Crystal  Space group  Case  Theory  Remark  Result  measured
Si5C3  Pm  -1% uniaxial strain along [100]  r2SCAN  -  maximum first-shell Si–neighbour separation r_max 2.024 angstrom; avg. transverse strain εT 0.180 %  -
β-quartz GeO2  -  -  TPSS  -  calculated E_gap 3.09 eV  GeO2 (rutile, P42/mnm): band gap = 4.68 eV (10 K, optical absorption)
TaNbN2  P-6  ε_[0001] = -1.5%, uniaxial  PBE  -  unit-cell edge length a 5.251 angstrom; cell parameter along the c axis 5.750 angstrom; density 10.95 g/cm^3; average nearest-neighbor distance 2.087 angstrom; minimum distance from Ta to its nearest neighbors 2.046 angstrom; maximum first-shell Ta–neighbour separation r_max 2.159 angstrom  -
Mg2AlTaO6  Fm-3m  -  PBE0@PBE  -  calculated E_gap 3.88 eV  -
LiFeC2O6  R32  -0.75% uniaxial strain along [0001]  PBE+U  -  highest spin moment of any atom 4.219 μ_B  -
PdCo2  P63/mmc  -  PBEsol  -  volume 12.2 Å3/atom  -
Ba3SeTe2  P-6m2  -  LDA  -  calculated E_gap 1.70 eV  -
CoRh2CuAl8  Cmmm  -3% (100) biaxial strain  CHGNet 0.3.0 (machine-learned potential)  doubtful: it relaxed to a cell whose proportions differ from the given one's by over 8%  volume 15.6 Å3/atom  -